Simulation summary

formula & symmetry & system & method & remark & result & measured \\
\hline
SrMgCo(PO$_4$)$_2$ & P$\bar{1}$ & - & r2SCAN+U & - & density 3.91 g/cm³; energy above competing phases 9 meV/atom & - \\
monoclinic ZnP$_2$ & - & Cu incorporated on the Zn sublattice & the study of a defect (r2SCAN, against HSE06's band edges) & - & defect's formation energy in mid-gap, under the growth that favours it -0.03 eV & - \\
M'-type LuTaO$_4$ & - & - & DFT-r2SCAN & - & depth of the self-trapped hole's level 1.81 eV; hole self-trapping energy 0.467 eV & - \\
lithium manganese tungsten oxide (Li$_4$MnW$_3$O$_{12}$) & P2 & - & r2SCAN+U & - & calculated band gap 2.0 eV & - \\
sodium iron chloride (Na$_2$FeCl$_4$) & Pbam & - & r2SCAN+U+rVV10 & - & formation energy -1.7 eV per atom & - \\
zinc aluminum sulfide (Zn$_5$Al$_2$S$_8$) & I$\bar{4}$m2 & - & DFT-r2SCAN & - & density 3.52 g/cm³; energy above competing phases 28 meV/atom; cohesive energy 3.60 eV/atom & - \\
InPO$_4$ & Pnma & - & DFT-HSE06 & - & calculated least direct gap 5.05 eV; calculated band gap with spin-orbit coupling 4.88 eV; density 4.64 g/cm³; energy above competing phases -47 meV/atom & InPO4 (orthorhombic, Cmcm): band gap 4.5 eV, density 4.828 g/cm³ \\
Tb-Pd-Tl compound TbPdTl & P$\bar{6}$2m & - & DFT-r2SCAN & - & formation energy -0.7 eV per atom & - \\
Bi$_2$(SeO$_3$)$_2$(SeO$_4$) & C2/c & - & DFT-HSE06 & - & calculated least direct gap 5.20 eV; calculated band gap with spin-orbit coupling 4.51 eV; density 5.78 g/cm³; energy above competing phases -22 meV/atom & - \\
Y-Mg-In compound Y$_2$Mg$_3$In$_3$ & Pmmm & - & r2SCAN+rVV10 & - & magnetic moment 0.0 μB per atom & - \\
GdPd2O4 & I41/a & - & DFT-r2SCAN & the magnetic order is undecided & largest atomic moment 6.88 μB; magnetisation 0.00 T; size of the spin polarisation at Fermi level 0.00 %; lead of parallel spins over the best other order -1 meV per magnetic atom & - \\
LaPdSn & Pnma & - & r2SCAN+rVV10 & - & bulk modulus 85 GPa & - \\
Ti2FeCoSb2 & R3m & - & DFT-r2SCAN & - & shear modulus 72 GPa; Young's modulus 181 GPa & - \\
cesium tin bromide (CsSn$_2$Br$_5$) & I4/mcm & - & r2SCAN+rVV10 & - & shear modulus 9 GPa; Young's modulus 23 GPa & - \\
TiO & P-62m & - & DFT-r2SCAN & - & volume 10 Å³ per atom & TiO (Fm-3m): volume 9.89 Å³/atom (diffraction) \\
ZrRhGe & Pnma & - & r2SCAN+rVV10 & - & volume 17 Å³ per atom & - \\
InGa4Sb5 & R3m & Mg on Ga's site & a hydrogen-like model (on r2SCAN+rVV10's band mass) & a hydrogen-like estimate & defect's acceptor level, above the valence-band top 0.02 eV; defect's deepest level, from the nearer band edge 0.02 eV & - \\
Pt3Cd2Ga & R-3m & - & DFT-r2SCAN & - & volume 17 Å³ per atom & - \\
zirconium ruthenium oxide (Zr$_{26}$RuO$_{54}$) & Fm$\bar{3}$m & - & DFT-r2SCAN & - & volume 11 Å³ per atom & - \\
silver indium telluride (AgIn$_2$Te$_4$) & R$\bar{3}$m & NM calculation & r2SCAN+rVV10 & - & volume 28 Å³ per atom & - \\
scandium indium zirconium sulfide (Sc$_{15}$In$_{16}$ZrS$_{48}$) & P1 & - & r2SCAN+rVV10 & - & largest atomic moment 0.34 μB; magnetisation 0.00 T; lead of parallel spins over the best other order -1 meV per magnetic atom & - \\
sinhalite (MgAlBO$_4$) & - & (100)-oriented surface & DFT-r2SCAN & - & surface energy 1.5 J/m² & - \\
yttrium titanium molybdenum oxide (Y$_{16}$TiMo$_{15}$O$_{48}$) & P$\bar{1}$ & - & DFT-r2SCAN & - & bulk modulus 191 GPa & - \\
La-Zn-Ga compound LaZnGa$_3$ & I$\bar{4}$m2 & - & DFT-r2SCAN & - & volume 20 Å³ per atom & - \\
L12 Mn3Ge & Pm-3m & (110) surface & DFT-r2SCAN & - & work function 4.0 eV & - \\
strontium gallium oxide (Sr$_3$Ga$_2$O$_6$) & R$\bar{3}$m & - & DFT-HSE06 & - & formation energy -2.5 eV per atom & - \\
ordered Ag$_2$Te$_{0.5}$S$_{2.5}$ & P$\bar{1}$ & - & r2SCANh & - & formation energy 0.0 eV per atom & - \\
strontium vanadium oxide (Sr$_2$VO$_3$) & P$\bar{3}$m1 & - & r2SCAN+U & - & magnetic moment 0.0 μB per atom & - \\
ThB$_2$O$_5$ & C2/c & - & DFT-r2SCAN & - & shear modulus 38 GPa; Young's modulus 97 GPa & - \\
CdGaAsS & R3m & - & HSE06+D3 & - & formation energy -0.6 eV per atom & - \\
ilmenite-type CuVO$_3$ & R$\bar{3}$ & (0001)-oriented surface & DFT-r2SCAN & - & adsorption energy of H2O on a metal or metalloid ion -0.68 eV; adsorption energy of NH3 on a metal or metalloid ion -1.01 eV; adsorption energy of H2O on a metal or metalloid ion less that of NH3 0.33 eV & - \\
lithium magnesium aluminum selenide (LiMgAlSe$_3$) & Cm & - & G0W0 from r2SCAN (with r2SCAN's spin-orbit coupling added) & - & calculated least direct gap by G0W0 with spin-orbit coupling 4.07 eV; calculated excess of the least direct gap over the band gap by G0W0 with spin-orbit coupling 0.05 eV & - \\